Compound & Space group & System & Functional & Result & measured \\
\hline
monoclinic Ir3NiLa4 & Pm & - & PET-OMat-S (machine-learned potential) & formation energy per atom -0.52 eV per atom & - \\
orthorhombic Pb3Co2Mn & Cmmm & - & HSE06 hybrid DFT & magnetic moment 1.27 μB per atom & - \\
tetragonal Pd3ZrSc2 & P4/mmm & - & GGA-PBEsol & mean density of states in a window of roughly ±0.2 eV centred on E_F 0.843 states/eV per atom; elastic stiffness c11 123.9 GPa; elastic stiffness c12 136.0 GPa; elastic stiffness c13 128.3 GPa; elastic stiffness c33 167.5 GPa; elastic stiffness c44 46.47 GPa & - \\
tetragonal yttrium tantalate (YTaO4) & P4/nbm & - & MACE-MPA-0+D3(BJ) (machine-learned potential) & formation energy per atom -3.46 eV per atom & YTaO4 (M' monoclinic, P2/c): formation enthalpy = -2067 kJ/mol (powder, 298 K, oxide melt solution calorimetry with literature oxide enthalpies) \\
rhombohedral ordered ZnS0.8Te0.2 & R3m & at a pressure of 3 GPa & TASK & theoretical lowest direct bandgap 1.679 eV & - \\
tetragonal Ni2YSi2 & I4/mmm & - & GGA-PBEsol & formation energy per atom -0.93 eV per atom & - \\
monoclinic Al3Ga2InAs4Sb2 & Cm & -1.5% axial strain in the [100] direction & r2SCAN meta-GGA & a 15.27 Å; cell parameter along the b axis 4.178 Å; lattice constant c 10.01 Å; ρ 4.752 g cm⁻³; average nearest-neighbor distance 2.503 Å; min. Sb–1NN distance 2.582 Å & - \\
orthorhombic WBa2O5 & Pnma & +2.4% axial strain in the [100] direction & HSE06 hybrid DFT & theoretical energy band gap 4.32 eV & unstrained WBa2O5 (Pnma): band gap = 3.9 eV (powder, UV-vis diffuse reflectance) \\
monoclinic ZnCu2I3Cl & Cm & - & r2SCAN meta-GGA & static ε_r 6.7 & - \\
tetragonal Mg2AuBaSi & I4mm & - & r2SCAN meta-GGA & phonon resistivity ρ_ph perpendicular to c at T = 300 K 21.63 micro-ohm cm; phonon-limited resistivity along the c axis at 300 K 14.74 micro-ohm cm; electron-phonon mass enhancement parameter λ 0.276; mean free path of electrons at 300 K 10.45 nm & - \\
orthorhombic AlMg4 & Immm & - & PET-OMAD-S (machine-learned potential) & Voigt–Reuss–Hill shear modulus 19.58 GPa; modulus of elasticity (Hill average) 50.20 GPa; Hill-averaged Poisson ratio 0.282; speed of sound (longitudinal, polycrystalline) 5.725 km/s; speed of sound (shear waves, polycrystal) 3.155 km/s; Debye temperature from elastic wave velocities 379.6 K & - \\
trigonal PtZrHfS6 & P3m1 & - & DFT-LDA & theoretical energy band gap 0.51 eV & - \\
orthorhombic CN & Pnnm & +1.6% isotropic strain within the (010) plane & r2SCAN meta-GGA & atomic volume 6.3 A^3/atom & - \\
InPbO3 & P-31m & - & GGA-PBEsol & bulk modulus K 61 GPa & - \\
NbZn2Ag & P4/mmm & - & r2SCAN+SOC & formation energy per atom -0.09 eV per atom & - \\
orthorhombic ZrTaC2 & Pmmn & lattice fixed to that of TaNbC2 & GGA-PBEsol & theoretical energy band gap 0.00 eV & - \\